{"compound": "Al5GaTe3Se3", "system": "sheet", "method": "r2SCAN", "remark": "doubtful", "electron affinity [eV]": 3.46}
{"compound": "3R-WS2", "system": "2D sheet, 1L", "method": "rVV10", "electron affinity [eV]": 3.87}
{"compound": "beta-Ge3N4", "space_group": "P63/m, no. 176", "system": "(0001) surface plane, thickness t = 4.6 Å", "method": "TPSS", "electron affinity [eV]": 5.50}
{"compound": "Zn4SSe3", "space_group": "R3m, no. 160", "system": "(11-20) surface plane, thickness t = 3.9 Å", "method": "PBEsol", "electron affinity [eV]": 3.32}
{"compound": "BP", "space_group": "P63/mmc", "system": "sheet, 3 layers", "method": "r2SCAN", "electron affinity [eV]": 5.01}
{"compound": "TiWO4", "space_group": "P21/c, no. 14", "system": "(001) surface plane, thickness t = 5.0 Å", "method": "optB88-vdW", "electron affinity [eV]": 4.78}
{"compound": "zinc-blende CdSe", "space_group": "F-43m, no. 216", "system": "(110) surface plane, thickness t = 8.8 Å", "method": "HSEsol", "electron affinity [eV]": 4.22, "experimental value": "CdSe (P63mc): electron affinity 4.87 eV (photoemission ionisation energy minus band gap)"}
{"compound": "CdPbTe2", "space_group": "R-3m, no. 166", "system": "(10-10) surface plane, thickness t = 6.5 Å", "method": "PBEsol", "electron affinity [eV]": 4.21}
{"compound": "CdBrI", "space_group": "P3m1, no. 156", "system": "2D sheet, 2L", "method": "PBE+D3", "remark": "doubtful", "electron affinity [eV]": 4.34}
{"compound": "AlGaO3", "space_group": "R3m, no. 160", "system": "2D sheet, 1L", "method": "rev-vdW-DF2", "remark": "doubtful", "electron affinity [eV]": 7.12}
{"compound": "In5AlTeSe3S2", "system": "2D sheet", "method": "r2SCAN+D4", "electron affinity [eV]": 4.12}
{"compound": "Al2PAs", "space_group": "Pmn21, no. 31", "system": "(110) surface plane, thickness t = 10.2 Å", "method": "PBE", "electron affinity [eV]": 3.60}